DFT results

## B2 LiAg
PBE results
remark: doubtful
mean Fermi velocity: 8.958 10⁵ m/s

## L12 Ag$_3$In
BLYP results
mean Fermi velocity: 11.49 10⁵ m/s

## Mn1 Te1 [P6$_3$/mmc], +3% biaxial strain in (11$\bar{2}$0), no Poisson relaxation
WC results
mean Fermi velocity: 3.144 10⁵ m/s
largest spin moment on one atom: 3.936 μB
experiment: Mn1 Te1 (P63/mmc): ordered moment = 4.62 μB (for Mn, at 2 K, by neutron diffraction, on a single crystal)

## As [Pm-3m]
PBE results
remark: doubtful
mean Fermi velocity: 15.73 10⁵ m/s

## ordered Ga$_{0.5}$Al$_{0.5}$ [Aem2]
PBE results
remark: doubtful
mean Fermi velocity: 6.962 10⁵ m/s

## Co1 Fe1 [Pm$\bar{3}$m], +3% axial strain along [111] at fixed cross-section
PBEsol results
remark: doubtful
mean Fermi velocity: 3.356 10⁵ m/s

## NbN [Fm-3m]
PBEsol results
mean Fermi velocity: 9.004 10⁵ m/s
shear modulus (Hill average): 136.9 GPa
Young's modulus (Hill average): 361.7 GPa
elastic constant C11: 716.2 GPa
elastic constant C12: 146.4 GPa
elastic constant C44: 79.75 GPa
experiment: shear modulus = 165 GPa (Voigt average of elastic constants measured by neutron scattering), Young's modulus = 400 GPa (sound velocity), C11 = 608 GPa (295 K, neutron scattering), C12 = 134 GPa (295 K, neutron scattering), C44 = 117 GPa (295 K, neutron scattering)

## Br1 Co2 P1 [P$\bar{6}$m2]
PBEsol results
mean Fermi velocity: 2.101 10⁵ m/s